Calculated properties

1. YFe4Sn6, (001) film, ≈9-Å-thick layer with the outermost Sn substituted by Pb, indices in the ordered crystal's lattice basis: HSE (remark: doubtful) WF 4.01 eV
2. Na2ThAg2Se4 (space group C2/m, no. 12): SevenNet-0 (machine-learned potential) ΔE_f -1.03 eV atom⁻¹
3. Cs2MgH4 (space group I4/mmm, no. 139), neutral cesium-site vacancy (V_Cs), periodic cell with 63 atoms: HSE theoretical max. energy gap near E_F 4.011 eV, theoretical HOMO-LUMO gap 0.000 eV
4. potassium dichloroiodate (KICl2) (space group R-3m, no. 166), iodine-site bromine (Br_I), 1 out of 7: r²SCAN lattice parameter along the a axis 4.986 Å, c-axis length 23.14 Å, average distance from the dopant site to its 2 nearest neighbors 2.413 Å, lattice volume change on a per-atom basis -0.712 %
5. Sr2YAsO6 (space group R-3, no. 148), arsenic-site silicon (Si_As), 1 out of 4: HSE12s theoretical max. energy gap near E_F 5.479 eV, theoretical HOMO-LUMO gap 0.000 eV, cell spin magnetic moment 1 μ_B, maximum local spin moment 0.150 μ_B
6. Y6NiBr10(001) surface (space group P-1, no. 2), film 8.3 angstroms in thickness: r2SCAN+rVV10 surface energy per unit area 0.20 J/m2
7. UPt3 (space group P63/mmc), (0001) surface, 9.9 Å film: PBEsol+SOC (remark: doubtful) WF 4.46 eV
8. Pd4Ge4SeS3 (space group P1, no. 1): r²SCAN theoretical density 6.992 g/cm^3, mean nearest-neighbour distance 2.380 Å, lattice parameter along the a axis 5.915 Å, unit-cell parameter b 5.949 Å, c-axis length 6.016 Å, S–neighbour distance averaged over the 4 closest atoms 2.457 Å
9. ZrSe2 (space group P63mc): r2SCAN+rVV10 theoretical smallest direct gap 1.379 eV; vs expt.: ZrSe2 (P-3m1): smallest direct gap 1.61 eV
10. K2SrZn2Se3S (space group Cm, no. 8): HSE ⟨d_NN⟩ for S 2.422 Å, ⟨d_NN⟩ for Se 2.453 Å
11. Mg3RhCu2(110) surface (space group P4/mmm, no. 123), film 8.9 angstroms in thickness: GGA-PBEsol WF 4.01 eV
12. YRh2Pt (space group C2/m, no. 12), neutral platinum-site vacancy (V_Pt) (site 2 of 2), 36 atoms per supercell, pure elements as reference: r2SCAN+SOC defect formation energy 1.87 eV
13. CeO (space group Fm-3m), (001) surface, 9.8 Å film: GAM DOS near E_F (about ±0.2 eV) 5.325 states/eV per atom
14. Nb2V3Fe (space group R-3m, no. 166), iron-site manganese (Mn_Fe), 1 out of 4: HSE DOS near E_F (about ±0.4 eV) 0.449 states/eV per atom
15. Cu2CdSiS3Se (space group Cm), (010) surface, 3.9 Å film: HISS ionisation energy 6.66 eV
16. Nb2TiSe6, sheet: LDA DOS near E_F (about ±0.4 eV) 0.567 states/eV per atom